We ran PET-OMat-S (machine-learned potential) on alpha-NiS in P63/mmc (-1.2% biaxial strain in the (11-20) plane) (remark: without LO-TO splitting) and found that its highest optical phonon frequency at Γ is 278 cm⁻¹. Experiment gives unstrained NiS (R3m) a highest zone-centre phonon of 370 cm⁻¹ (Raman).
When wurtzite BeTe in P63mc (-3.6% biaxial strain in the (0001) plane) is calculated with PBE (remark: without LO-TO splitting), the highest optical phonon frequency at Γ is 517 cm⁻¹. Measurements on BeTe (F-43m) find a highest zone-centre phonon of 461 cm⁻¹ (film, Raman scattering).
When Ge2 O6 Sn1 in C2 is calculated with MACE-MPA-0 (machine-learned potential) (remark: without LO-TO splitting), the highest optical phonon frequency at Γ is 803 cm⁻¹.
We ran PBE on rutile HfO2 in P42/mnm (+2% biaxial strain in the (001) plane, other dimensions held) (remark: without LO-TO splitting) and found that its highest optical phonon frequency at Γ is 730 cm⁻¹. In experiments on unstrained HfO2 (monoclinic, P21/c), the highest zone-centre phonon is 774 cm⁻¹ (highest Raman-active mode, Raman spectroscopy).
When hcp aluminum is calculated with PBEsol (remark: without LO-TO splitting), the highest optical phonon frequency at Γ is 309 cm⁻¹.
We ran MACE-MPA-0 (machine-learned potential) on O6 Pb2 Sn1 Ti1 in Pmm2 (remark: without LO-TO splitting) and found that its highest optical phonon frequency at Γ is 681 cm⁻¹.
When Ca4Bi2O in I4/mmm (-1.5% uniaxial strain along [001]) is calculated with PBEsol (remark: without LO-TO splitting), the highest optical phonon frequency at Γ is 314 cm⁻¹.
We ran LDA on δ-tungsten mononitride (uniaxially strained by +1.2% along [1-100]) (remark: without LO-TO splitting) and found that its highest optical phonon frequency at Γ is 492 cm⁻¹.
When HgCdSe2 in P3m1 is calculated with PBEsol (remark: without LO-TO splitting), the highest optical phonon frequency at Γ is 181 cm⁻¹.
We ran PET-OMat-S (machine-learned potential) on Cu1 Fe4 Ni2 in R-3m (remark: without LO-TO splitting) and found that its highest optical phonon frequency at Γ is 258 cm⁻¹.
We ran LDA on naquite (iron monosilicide) (under an applied pressure of 8 GPa) (remark: without LO-TO splitting) and found that its highest optical phonon frequency at Γ is 509 cm⁻¹. In experiments on FeSi (cubic B20, P213) at ambient pressure, the highest zone-centre phonon is 436 cm⁻¹ (Raman scattering).
We ran PBE on GaAl3As4 in Amm2 (remark: without LO-TO splitting) and found that its highest optical phonon frequency at Γ is 371 cm⁻¹.
When NiSi2 in Fm-3m (+1.5% biaxial strain in the (001) plane) is calculated with PET-MAD-S 1.6 (machine-learned potential) (remark: without LO-TO splitting), the highest optical phonon frequency at Γ is 345 cm⁻¹.
When zirconium nitride (ZrN) in P6<sub>3</sub>/mmc is calculated with PBE (remark: without LO-TO splitting), the highest optical phonon frequency at Γ is 618 cm⁻¹.
When hafnium titanate (HfTiO<sub>4</sub>) in I-4m2 is calculated with PBE (remark: without LO-TO splitting), the highest optical phonon frequency at Γ is 660 cm⁻¹.
When a sheet of tungsten disulfide (WS<sub>2</sub>) (lattice parameters set to WSe<sub>2</sub> values) is calculated with Stillinger-Weber (force field) (remark: without LO-TO splitting), the highest optical phonon frequency at Γ is 486 cm⁻¹.
When hexagonal close-packed ruthenium is calculated with EAM (force field) (remark: without LO-TO splitting), the highest optical phonon frequency at Γ is 318 cm⁻¹.
When zinc-blende AlP in F-43m is calculated with LDA (remark: without LO-TO splitting), the highest optical phonon frequency at Γ is 439 cm⁻¹. In experiments on it, the zone-centre TO phonon is 440.3 cm⁻¹.
We ran GFN1-xTB (tight binding) on Hf1 N4 Ti1 V2 in P2/m (remark: doubtful: it relaxed to a cell whose proportions differ from the given one's by over 8%; without LO-TO splitting) and found that its highest optical phonon frequency at Γ is 518 cm⁻¹.
We ran PBE on As1 In2 N1 in P3m1 (remark: without LO-TO splitting) and found that its highest optical phonon frequency at Γ is 484 cm⁻¹.
We ran PBEsol on Cl2 K1 Tl1 in P-3m1 (remark: without LO-TO splitting) and found that its highest optical phonon frequency at Γ is 158 cm⁻¹.
We ran PET-OMAD-S (machine-learned potential) on Li1 Mo1 Ta2 in Fm-3m (lattice parameters set to Ta<sub>2</sub>MoZn values) (remark: without LO-TO splitting) and found that its highest optical phonon frequency at Γ is 456 cm⁻¹.
When cubic perovskite yttrium orthoaluminate in Pm-3m is calculated with PBE (remark: without LO-TO splitting), the highest optical phonon frequency at Γ is 753 cm⁻¹.
We ran SevenNet-l3i5+D3(BJ) (machine-learned potential) on Al2 Bi3 Ga1 in Imm2 (remark: without LO-TO splitting) and found that its highest optical phonon frequency at Γ is 239 cm⁻¹.
When In1 N2 Sc1 in P3m1 is calculated with PBEsol (remark: without LO-TO splitting), the highest optical phonon frequency at Γ is 561 cm⁻¹.
When ScCuS2 in P3m1 (-2.4% uniaxial strain along [0001]) is calculated with PBEsol (remark: without LO-TO splitting), the highest optical phonon frequency at Γ is 379 cm⁻¹.
We ran MACE-MPA-0 (machine-learned potential) on Pb5OS4 in I4/mmm (remark: without LO-TO splitting) and found that its highest optical phonon frequency at Γ is 285 cm⁻¹.
When O4 Ti1 V1 in Cmmm (lattice parameters set to GeTiO<sub>4</sub> values) is calculated with PET-OMat-S (machine-learned potential) (remark: without LO-TO splitting), the highest optical phonon frequency at Γ is 787 cm⁻¹.
We ran PBEsol on C1 Ge2 O6 in C2 (remark: without LO-TO splitting) and found that its highest optical phonon frequency at Γ is 1043 cm⁻¹.
When Lu1 O7 Si2 Y1 in C2/m is calculated with MACE-MPA-0 (machine-learned potential) (remark: without LO-TO splitting), the highest optical phonon frequency at Γ is 1050 cm⁻¹.
When rock-salt cesium chloride (under an applied pressure of 4 GPa) is calculated with r2SCAN (remark: without LO-TO splitting), the highest optical phonon frequency at Γ is 149 cm⁻¹. When CsCl (Pm-3m) is measured, the highest zone-centre phonon is 101 cm⁻¹ (film, far-infrared transmission).
We ran MACE-MPA-0 (machine-learned potential) on zinc metasilicate (ZnSiO<sub>3</sub>) in Imm2 (remark: without LO-TO splitting) and found that its highest optical phonon frequency at Γ is 836 cm⁻¹.